formula, symmetry, system, theory, remark, result, experiment
D03 W3Ta, -, "(1 1 0) facet, t_film = 6.7 Å", DFT-PBE, -, WF 4.81 eV, -
ordered Sc0.75Al0.25N, C2/m, "neutral Al on the Sc site (Al_Sc) (site 2 of 2), 32-atom supercell, referenced to the pure elements", optB88-vdW, doubtful: it includes the strain energy of another functional's geometry, defect formation enthalpy ΔHf 1.91 eV, -
LaB6, Pm-3m, "Ca substituting for La, 1 in 8", DFT (r2SCAN), -, electronic DOS in a window of about ±0.4 eV centered on the Fermi energy 0.126 states/eV per atom, -
PdAu2Cu5, P4/mmm, -, DFT (LDA), -, electronic DOS in a window of about ±0.4 eV centered on the Fermi energy 0.277 states/eV per atom, -
GeSi5N8, I-4, "neutral N vacancy (next to 1 Ge and 2 Si), 28-atom cell, from the pure elements", DFT-PBE, -, defect formation enthalpy ΔHf 3.96 eV, -
B1 MgSe, -, "(1 1 0) facet, t_film = 7.8 Å", DFT-PBE, -, surface energy σ 0.63 J m⁻², -
Cu2Co, I4/mmm, "(1 1 0) facet, t_film = 8.7 Å", revPBE, doubtful: it includes the strain energy of another functional's geometry, surface energy σ 1.79 J m⁻², -
hexagonal Li3Sb, P63/mmc, -, DFT (LDA), -, mean atomic volume 18.4 A^3/atom, volume = 19.88 Å³/atom (diffraction)
C54 TiGe2, Fddd, "(100) surface, 5.0 Å film", rev-vdW-DF2, -, electronic DOS in a window of about ±0.2 eV centered on the Fermi energy 0.748 states/eV per atom, -
SnGeSSe, R3m, "(11-20) facet, t_film = 4.0 Å", DFT (LDA), -, "theoretical direct gap Eg,dir 1.507 eV", -
Cd3Mg4O7, C2/m, -, DFT (r2SCAN), -, average nearest-neighbor distance around Cd (CN = 6) 2.301 Å, -
Ga2ZnLi3Na3, Cm, -, r2SCAN+D3(BJ), doubtful: it includes the strain energy of another functional's geometry, ΔH_mix relative to Na6ZnGa2 (C2/m) and Li6ZnGa2 (C2/m) 43.53 meV per atom, -